Benchmark for C3H9Cl3GaOP (Cc)

Volume
- calculated, r2SCAN+rVV10: 13.31 Å³/atom
- lab: 13.82 Å³/atom (diffraction)